First-principles data

Q: What does PBEsol give for potassium silver gold oxide (K2AgAuO2) (No. 12)?
A: The elastic Debye temperature θD is 140.1 K.

Task: estimate the PBEsol result for the Cu-Rh-Co-Ni compound Cu2RhCo4Ni (No. 123).
Answer: net magnetic moment μ 1.02 μB per atom

Task: estimate the PBEsol+DMFT result for the Fe-Pt-Zn compound FePt2Zn (No. 123) (-1.2% equibiaxial strain in (001)).
Answer: long-time d-shell moment in the paramagnet (maximum over sites) 2.656 Bohr magnetons and max. instantaneous d moment 2.857 Bohr magnetons

Task: estimate the PET-OMat-S (machine-learned potential) result for SbAl3N4 (Cm) (remark: without LO-TO splitting).
Answer: highest-frequency Γ mode without LO–TO splitting 876 1/cm

Q: What does BEEF-vdW give for Y3Pt2Hg3 (P-62m)?
A: The formation energy is -0.74 eV atom⁻¹.

Q: What does PBEsol give for AgBC4N4 (No. 215) (-1.6% equibiaxial strain in (001))?
A: The median photon energy of the optical transitions is 7.557 eV, the elastic strain energy is 0.472 meV atom⁻¹ and the avg. in-plane stress (+ = tension) is -0.217 GPa.

Task: estimate the PBEsol result for Ti3VO8 (C222) (-0.75% biaxial strain in the (100) plane).
Answer: net magnetic moment μ 0.08 μB per atom

Task: estimate the PBEsol+DMFT result for Ru2BiO6 (P-31m) (+1% biaxial strain in the (0001) plane).
Answer: long-time d-shell moment in the paramagnet (maximum over sites) 1.469 Bohr magnetons, max. instantaneous d moment 2.050 Bohr magnetons and QP mass enhancement 3.111

Task: estimate the MACE-MPA-0 (machine-learned potential) result for hexagonal Mg2Ni (strained +2.25% in shear between [11-20] and [1-100]).
Answer: elastic strain energy 0.856 meV atom⁻¹ and shear stress 0.704 GPa

Q: What does GW (G0W0 from r2SCAN) give for C2F4 (P21/c)?
A: The calculated lowest direct band-gap energy E_dir is 8.850 eV.

Task: estimate the r2SCAN result for erbium cobalt carbide (ErCoC) (No. 131) (-0.8% uniaxial strain parallel to [100]) (remark: doubtful).
Answer: volume per atom 14.6 A^3/atom

Q: What does r2SCAN give for copper cadmium scandium telluride (CuCd2ScTe4) (No. 121) (with the lattice vectors of CuCd2GaTe4)?
A: The bulk modulus K is 56 GPa.

Q: What does HSE06 give for the Fe-Pt-Ni compound Fe4Pt3Ni (No. 12)?
A: The calculated energy gap is 0.00 eV.

Task: estimate the WC result for uranium silver silicide (UAgSi) (No. 194).
Answer: net magnetic moment μ 0.77 μB per atom

Q: What does r2SCAN give for Li2TlAsS4 (No. 121) (+1% equibiaxial strain in (100)) (remark: doubtful)?
A: The hole effective mass (harmonic mean over directions) is 0.738 m0.

Task: estimate the LDA result for manganese phosphide (MnP) (No. 62).
Answer: mean density of states in a window of roughly ±0.4 eV centred on EF 0.879 states/eV per atom, spin polarization around the Fermi energy -6.79 % and maximum spin magnetic moment on a single atom 1.024 Bohr magnetons
Measurements on MnP (Pnma) find an ordered moment of 1.3 μB (for Mn).